Calculated properties

* Mn3O4 (manganese oxide) (No. 43), -2.4% uniaxial strain along [001]: optB88-vdW calculated direct band gap 0.759 eV
* Bi3InS3Se3 (No. 160): PBE0 calculated direct band gap 1.569 eV
* HgPSeS2, two-dimensional (2D) nanosheet, on the lattice of HgSbSeS2: HSE06@PBE calculated direct band gap 2.670 eV
* ordered WS1.5Se0.5 (No. 156): DFT-r2SCAN calculated direct band gap 1.467 eV
* ScAlN2 (C2/m), -1.6% biaxial strain in the (010) plane: DFT-PBEsol calculated direct band gap 1.623 eV
* Hg3S2Te (No. 5), +1.2% biaxial strain in the (100) plane: GW (G0W0 from PBE) calculated direct band gap 1.195 eV
* InBN2 (No. 156): revPBE calculated direct band gap 0.769 eV
* InAlPAs (No. 25): DFT-PBE calculated direct band gap 0.908 eV
* alpha-cristobalite SiO2 (P41212), +1% uniaxial strain along [001]: GLLB-SC calculated direct band gap 9.853 eV [expt.: unstrained SiO2 (P42/mnm): optical gap = 8.75 eV (single crystal, 290 K, optical absorption threshold)]
* rhombohedral BaTiO3 (No. 160), +2% biaxial strain in the (0001) plane: DFT-PBE calculated direct band gap 3.190 eV [expt.: unstrained BaTiO3 (tetragonal, P4mm): smallest direct gap = 3.13 eV (single crystal, 298 K, from k^2 extrapolation, optical absorption edge)]
* CaCN2 (R-3m), -0.5% biaxial strain in the (0001) plane: PBE0@PBE calculated direct band gap 6.447 eV
* PbSnF4 (lead tin fluoride) (No. 20), -1% biaxial strain in the (010) plane: HSE06@PBE calculated direct band gap 4.090 eV [expt.: unstrained PbSnF4 (fluorite, Fm-3m): band gap = 3.5 eV (quenched to room temperature)]
* InSbSe2Te (No. 160): HSE06@PBE calculated direct band gap 1.181 eV
* GaLuO3 (R3): HSE06@PBE calculated direct band gap 5.157 eV
* LaAlO3 (lanthanum aluminum oxide) (No. 156): DFT-HSE06 calculated direct band gap 3.973 eV [expt.: LaAlO3 (perovskite, R-3c): band gap = 5.6 eV]
* rock-salt CdS (Fm-3m): HSEsol calculated direct band gap 2.829 eV [expt.: CdS (P63mc): band gap = 2.4 eV (295 K)]
* YIn2N3 (yttrium indium nitride) (No. 15), -3% biaxial strain in the (001) plane: DFT-r2SCAN calculated direct band gap 1.679 eV
* MgAl2ZrO6 (magnesium aluminum zirconium oxide) (No. 155), at 1.5 GPa: MS2 calculated direct band gap 4.038 eV
* Ca2Si (calcium silicide) (No. 225): DFT-PBEsol calculated direct band gap 0.480 eV [expt.: Ca2Si (Pnma): band gap = 0.9 eV (298 K)]
* GaNbC2 (gallium niobium carbide) (No. 186): DFT-PBEsol calculated direct band gap 0.573 eV
* 8H-SiC (No. 186), +1% uniaxial strain along [1-100]: GFN1-xTB (tight binding) calculated direct band gap 2.821 eV [expt.: unstrained SiC (cubic, F-43m): smallest direct gap = 6.0 eV (300 K)]
* MgB2Br8 (No. 164): optB88-vdW calculated direct band gap 2.161 eV
* YAlN2 (P3m1), -1.6% biaxial strain in the (0001) plane: DFT-PBE calculated direct band gap 2.656 eV
* Cd3InScO6 (cadmium indium scandium oxide) (No. 160), at 10 GPa: DFT-r2SCAN calculated direct band gap 1.080 eV
* Ga5AlN2P4 (No. 8), -1% uniaxial strain along [010]: PBE+D4 calculated direct band gap 0.262 eV
* Ge2TiZrO6 (No. 123): DFT-HSE06 calculated direct band gap 2.674 eV
* Be3ZnO3Se (Pm), -0.75% uniaxial strain along [100]: DFT-PBE calculated direct band gap 0.632 eV
* wurtzite AlSb, +0.5% biaxial strain in the (11-20) plane: GW (G0W0 from PBEsol) calculated direct band gap 1.482 eV [expt.: unstrained AlSb (zincblende, F-43m): smallest direct gap = 2.4 eV]
* K3NbO8 (potassium niobium oxide) (No. 121), on the lattice of Rb3NbO8: HSE06@PBE calculated direct band gap 5.144 eV
* Pb2AsTaO6 (No. 225): optB88-vdW calculated direct band gap 1.229 eV
* Ca3ZnO4 (Pm-3m): GW (G0W0 from PBE) calculated direct band gap 2.533 eV
* Ga2AlP3 (gallium aluminum phosphide) (No. 36), Cmc21 order with 56% unlike pairs: HSE06@PBE calculated direct band gap 2.344 eV